Ca2AlGeAs (P21/m), (010) surface, 4.2 Å film by r²SCAN → ionization energy 3.44 eV
Y3ScAl2N6 (C2/m) by DFT-LDA → calculated bandgap 0.49 eV
AgCu2 (P3_112) by EAM (force field) → lowest zone-centre optic mode frequency (negative when imaginary) 69.49 1/cm
Cs2TeOF4 (Cmcm), Bi dopant on a Te site, site fraction 1/4 by HLE17 → total spin magnetic moment of the cell 1.02 μ_B, maximum local spin moment 0.800 μ_B
copper(I) tetracyanoborate (P-43m), Cl dopant on a N site, site fraction 1/16 by DD-r2SCANH → calculated widest band gap in the vicinity of the Fermi level 4.973 eV, calculated HOMO-LUMO gap 4.973 eV, total spin magnetic moment of the cell 2 μ_B, maximum local spin moment 0.895 μ_B
TaCo6Ge6 (10-11) surface (P6/mmm), 7.5 Å slab by HSE → calculated bandgap 0.00 eV
TaPd6Te (P4/mmm) by r²SCAN → density of states N(E) averaged over approximately EF ± 0.4 eV 0.476 states/eV per atom
BaYAu2 (P4/mmm), Cu dopant on an Au site, site fraction 1/16 by HSE → density of states N(E) averaged over approximately EF ± 0.4 eV 0.668 states/eV per atom
Sr2ZnO2I2, N dopant on an O site in a sheet, site fraction 1/8 by r²SCAN → vacuum work function 5.38 eV
Fe7Co (Fm-3m) by AM05 (remark: doubtful: it includes the strain energy of another functional's geometry) → enthalpy of mixing ΔH_mix with respect to pure Fm-3m iron and Fm-3m cobalt 17.07 meV atom⁻¹
Na2TlInS4 (P2/m), neutral missing Tl atom, 32-site supercell by GGA-PBEsol → total spin magnetic moment of the cell 3 μ_B, maximum local spin moment 0.291 μ_B
RhSn4 (010) surface (Ccce), 11.5 Å slab by DFT-LDA → density of states N(E) averaged over approximately EF ± 0.2 eV 0.468 states/eV per atom
ordered GaP0.5As0.5 (Pmc2_1), neutral missing P atom (site 1 of 2), 32-atom simulation cell, with respect to the elemental phases by N12 (remark: doubtful: it includes the strain energy of another functional's geometry) → formation energy E_f 3.31 eV
W2Rh9Zn (P4/mmm), Pd dopant on a Rh site (site 4 of 4), dopant: Pd, 11.1% by r2SCAN-L → density of states N(E) averaged over approximately EF ± 0.4 eV 0.775 states/eV per atom
ordered SnZr0.5Ti0.5O3 (I4mm) by TASK → mh* (harmonic average over directions) 0.546 m₀
MgAlGaHfO6 (R3) by RPA@r2SCAN → energy relative to the composition-weighted average of MgGa2HfO6 and MgAl2HfO6 in their R3 forms 3.783 meV atom⁻¹
Hf3Zr2C2N3 (110) surface (I4mm), 9.1 Å slab by r²SCAN → specific surface energy 1.63 J/m²
antiferrodistortive strontium titanium oxide by QSGW → calculated bandgap 4.08 eV; vs expt.: band gap = 3.25 eV (perovskite, single crystal, 8 K, time-gated photoluminescence)
CaAlSi (I4_1md) by HSE (remark: doubtful: it includes the strain energy of another functional's geometry) → ΔHf -0.38 eV per atom
CaMoSiO5 (C2/c), Bi dopant on a Si site, site fraction 1/4 by SCAN+rVV10 → total spin magnetic moment of the cell 7 μ_B, maximum local spin moment 1.592 μ_B
ordered Hf0.5Ti1.5CN (P4/mmm), neutral missing N atom (next to 2 Hf and 4 Ti), 32-atom simulation cell, with respect to the elemental phases by PET-MAD-S 1.6 (machine-learned potential) → formation energy E_f 3.28 eV
ZnSiSb2 (110) surface (I-42d), 12.8 Å slab by DFT-LDA → ionization energy 4.84 eV
CuTiGe (001) surface (I4/mmm), 13.0 Å slab by DFT-LDA → specific surface energy 1.87 J/m²
TaPt (P4/nmm), (110) surface, 7.1 Å film by DFT-LDA (remark: doubtful) → density of states N(E) averaged over approximately EF ± 0.2 eV 0.719 states/eV per atom